Simulation summary

When Zn substituting for Au (next to 10 Mg) in Mg5Au3 (I4/mcm) (16.7% Zn) is calculated with PBEsol+D3(BJ) (remark: doubtful), the DOS within ~0.4 eV of E_F is 0.243 states/eV per atom.

When IrB3 (No. 187) is calculated with DFT (LDA) (remark: doubtful: it includes the strain energy of another functional's geometry), the E_form is -0.02 eV per atom.

We ran DFT (r2SCAN) on Hf3V3Ag4 (Amm2) and found that its volume is 17.3 Å^3/atom.

We ran hybrid DFT (HSE06) on a (110)-oriented Zr3AuC surface (No. 63) (slab thickness = 6.5 Å) (remark: doubtful: it includes the strain energy of another functional's geometry) and found that its surface energy per unit area is 2.09 J/m².

We ran r²SCAN+D3(BJ)-ATM on substitutional Au on the Zn site (Au_Zn) in Mg2SnZnO4 (No. 25) (site fraction 1/4) and found that its net spin magnetic moment per cell is 1 μB and its maximum local spin moment is 0.124 μB.

We ran DFT (r2SCAN) on a (110)-oriented Mg3PtAu2 surface (No. 123) (slab thickness = 4.5 Å) and found that its surface energy per unit area is 1.04 J/m².

When the neutral La vacancy (V_La) in LaPSe (No. 62) (24 atoms per supercell, pure elements as reference) is calculated with DFT-PBEsol, the defect formation enthalpy ΔH_f is 6.94 eV.

When substitutional Zn on the Ga site (Zn_Ga) (site 3 of 5) in InGa5As4Sb2 (No. 25) (site fraction 1/10) is calculated with r²SCAN+SOC (remark: doubtful: it includes the strain energy of another functional's geometry), the substitution energy E_sub is 0.41 eV.

We ran SCAN+rVV10 on InGa3TeSe3 (No. 8) and found that its theoretical direct gap E_g,dir is 0.843 eV.

When substitutional In on the Sn site (In_Sn) in ScFe2SnO6 (No. 146) (site fraction 1/4) is calculated with hybrid DFT (HSE06), the DOS within ~0.4 eV of E_F is 0.029 states/eV per atom, the spin polarization P close to the Fermi level is 68.89 % and the maximum local spin moment is 4.126 μB.

We ran hybrid DFT (HSE06) on a (001) film of NiAu2 (about 13 Å thick, with Pd for the outermost Au) and found that its theoretical bandgap energy is 0.00 eV.

We ran PET-OMat-S (machine-learned potential) on a (10-10)-oriented Nb2Co3Ge surface (No. 194) (slab thickness = 12.6 Å) and found that its surface energy per unit area is 2.47 J/m².

We ran DFT (r2SCAN) on substitutional Cd on the Cu site (Cd_Cu) in PdCuSn4 (No. 69) (site fraction 1/4) (remark: doubtful: it includes the strain energy of another functional's geometry) and found that its substitution energy E_sub is 0.06 eV.

We ran HISS on substitutional Sc on the Y site (Sc_Y) in a sheet of Y2CI2 (site fraction 1/14) and found that its theoretical largest E_g near the Fermi energy is 1.530 eV and its theoretical E_gap (HOMO-LUMO) is 1.530 eV.

We ran DFT (LDA) on Cr2B (I4/mcm) and found that its DOS within ~0.2 eV of E_F is 0.903 states/eV per atom.

When a neutral Mo antisite on the Ag site (Mo_Ag) in a sheet of Ag2MoBr6 (36 atoms/cell) is calculated with hybrid DFT (HSE06), the DOS within ~0.4 eV of E_F is 0.249 states/eV per atom, the spin polarization P close to the Fermi level is 82.29 %, the net spin magnetic moment per cell is 13 μB and the maximum local spin moment is 2.472 μB.

We ran hybrid DFT (HSE06) on the neutral Mn vacancy (V_Mn) (site 1 of 2) in Co2Mn3O8 (No. 12) (26 atoms per supercell, pure elements as reference) (remark: doubtful) and found that its defect formation enthalpy ΔH_f is 6.74 eV.

We ran r²SCAN+D3(BJ) on a (10-10)-oriented SnAs surface (No. 194) (slab thickness = 10.3 Å) and found that its electron work function is 4.86 eV.

We ran DFT-PBEsol on a (100)-oriented Hg3Zn2Te5 surface (No. 44) (slab thickness = 6.7 Å) and found that its electron affinity is 3.91 eV.

When the (11-20) surface of InGa3N2As2 (R3m) (3.6 Å film) is calculated with HSE12s+SOC, the theoretical bandgap energy is 2.38 eV.

We ran DFT (LDA) on a (100)-oriented Sr5S4Se surface (No. 12) (slab thickness = 12.3 Å) and found that its ionisation energy is 3.27 eV.

We ran HSEsol on a two-dimensional crystal of PtSe2 (No. 166) (3-layer-thick film) and found that its theoretical bandgap energy is 1.16 eV. Measurements on PtSe2 (layered 1T, P-3m1) find a band gap of 1.8 eV (monolayer, scanning tunneling spectroscopy).

When BaCaPt2Ga2 (No. 164) is calculated with SevenNet-l3i5 (machine-learned potential), the lowest zone-center optical phonon frequency (negative if imaginary) is 46.26 cm^-1.

We ran HISS on a two-dimensional crystal of SnSe (No. 11) (4-layer-thick film) (remark: doubtful: the cells may differ in a second way, such as a distortion that only some of them made, so their differences needn't come from the stated change) and found that its ionisation energy is 4.59 eV. Experiment gives SnSe (orthorhombic (GeS-type, Pnma)) an ionisation energy of 4.92 eV ((100) face, XPS secondary cut-off).